As measured, GeO2 (P42/mnm) has a static permittivity of 14.5 (single crystal, in the basal plane, infrared reflectance). DFT-PBEsol gives GeO2 (germania) (space group I41/amd, No. 141) a static permittivity of 12.
DFT-PBE gives CuAu-ordered GaInP2 (space group P-4m2) a volume of 24 Å³ per atom.
PET-OMat-S (machine-learned potential) gives Ti2CoCu (space group P4/nmm, No. 129) a bulk modulus of 139 GPa.
HSEsol predicts that an isolated sheet of BiSbSe2Te (two layers, parallel, Se over Se) (remark: doubtful) has an electron affinity of 4.7 eV.
DFT-PBEsol gives Pb3CdSe2S2 (space group R-3m, No. 166) (4 + 4 superlattice) a density of 7.809 g/cm³, a mean distance to the nearest neighbour of 2.911 Å, a lattice constant a of 4.161 Å, a lattice constant c of 81.35 Å, a mean distance from Se to its 6 nearest neighbours of 2.981 Å and a mean distance from S to its 6 nearest neighbours of 2.905 Å.
EAM (force field) predicts that Ag2CuAl (space group P4/mmm, No. 123) has an elastic constant C44 of 56.27 GPa, a highest zone-centre vibration of the computed cell of 272.9 cm⁻¹, a Poisson's ratio (Hill average) of 0.351, a longitudinal speed of sound in a polycrystal of 4.687 km/s, a transverse speed of sound in a polycrystal of 2.244 km/s and an elastic Debye temperature of 299.5 K.
DFT-PBEsol predicts that KLaTiRuO6 (space group P4/mmm, No. 123) (2 + 2 superlattice) has a calculated band gap of 0.0 eV.
In experiments on GaP (F-43m), the volume is 20.24 Å³/atom (diffraction). PBE+D3 gives zinc-blende GaP (space group F-43m) a volume of 21 Å³ per atom.
DFT (r2SCAN) predicts that SnMgSiGeN4 (space group Cm) (1 + 1 superlattice) has a mean electron mass of 0.60 electron masses.
MS2 gives Ru4Zn2SnGe (space group P4/mmm) (1 + 1 superlattice) (remark: doubtful: it includes the strain energy of another functional's geometry) an energy of formation of -0.1 eV per atom.
revPBE gives TaVN2 (space group Imm2, No. 44) (remark: doubtful: it includes the strain energy of another functional's geometry) an energy of formation of -1.0 eV per atom.
DFT-PBE gives AlBNP (space group P3m1) a hole mass (harmonic mean over directions) of 0.396 m_e.
PBE+D3(BJ) gives an isolated sheet of InTe (indium monotelluride) an electron affinity of 3.8 eV.
DFT-PBE predicts that Sc2TaNbO8 (space group P-1, No. 2) (2 + 2 superlattice) has a hole mass (harmonic mean over directions) of 2.558 m_e.
DFT (r2SCAN) gives Cs2V2I3Br3 (space group P-6m2, No. 187) (1 + 1 superlattice) an energy of formation of -1.6 eV per atom.
PET-OMat-S (machine-learned potential) predicts that PbGePAs (space group Cm) has an elastic Debye temperature of 190.5 K.
DFT-PBEsol predicts that Ti4CN (space group I-4m2, No. 119) has an energy of formation of -1.1 eV per atom.
DFT-PBEsol predicts that an isolated sheet of SnBiSbTe4 has an ionization potential of 5.0 eV.
DFT-PBEsol predicts that CaPbCl4 (space group R-3m, No. 166) (1 + 1 superlattice) has a static permittivity of 17.
PBE+D3(BJ) gives a sheet of WSSe (two layers, parallel, S over Se) (remark: doubtful) an electron affinity of 3.3 eV.
PBE+D3(BJ) predicts that a sheet of InAlO3 (two layers, turned 180°, O over Al) (remark: doubtful) has an electron affinity of 7.9 eV.
DFT (r2SCAN) predicts that a sheet of CdI2 (two layers, turned 180°, I over I) has an ionization potential of 6.6 eV.
PBEsol+D3(BJ) gives an isolated sheet of InGaS2 (two layers, turned 180°, S over In) (remark: doubtful) an electron affinity of 4.9 eV.
DFT-PBE gives CdHgZn2Se4 (space group P3m1) (1 + 1 superlattice) a density of 5.870 g/cm³, a mean distance to the nearest neighbour of 2.543 Å, a lattice constant a of 4.218 Å, a lattice constant c of 13.94 Å, a mean distance from Hg to its 4 nearest neighbours of 2.672 Å and a mean distance from Cd to its 4 nearest neighbours of 2.652 Å.